Comparing methods with experiment: volume

C2H4Cl2HgN4 (P21/c)
- calculated, r2SCAN+rVV10: 13.49 Å³/atom
- measured: 14.27 Å³/atom (298 K, diffraction)

Rb2CuTaSe4 (Fddd)
- calculated, HSE: 32.41 Å³/atom
- calculated, r²SCAN: 31.54 Å³/atom
- calculated, GGA-PBE: 32.75 Å³/atom
- measured: 31.01 Å³/atom (diffraction)

TaF5 (C2/m)
- calculated, r2SCAN+rVV10: 13.23 Å³/atom
- measured: 14.23 Å³/atom (diffraction)

C2H2N4O12 (P21/c)
- calculated, r2SCAN+rVV10: 10.84 Å³/atom
- calculated, r2SCAN+D3(BJ): 11.23 Å³/atom
- calculated, PET-OMat-S+D3(BJ) (machine-learned potential): 12.04 Å³/atom
- measured: 11.43 Å³/atom (173 K, diffraction)

AuSb2 (Fm-3m)
- calculated, GGA-PBEsol: 25.88 Å³/atom
- calculated, r²SCAN: 26.6 Å³/atom
- calculated, DFT-LDA: 25.46 Å³/atom
- measured: 24.57 Å³/atom (diffraction)

ReCO4N3H6 (P-1)
- calculated, r2SCAN+D3(BJ): 9.908 Å³/atom
- calculated, PET-OMat-S+D3(BJ) (machine-learned potential): 10.26 Å³/atom
- calculated, r2SCAN+rVV10: 9.9 Å³/atom
- measured: 10.30 Å³/atom (100 K, diffraction)

A15 Nb3Ga
- calculated, HSE: 17.04 Å³/atom
- calculated, r²SCAN: 17.2 Å³/atom
- calculated, GGA-PBE: 17.37 Å³/atom
- measured: 17.21 Å³/atom (diffraction)

HgC4N2H4Cl2 (Imma)
- calculated, r2SCAN+rVV10: 12.83 Å³/atom
- measured: 13.50 Å³/atom (293 K, diffraction)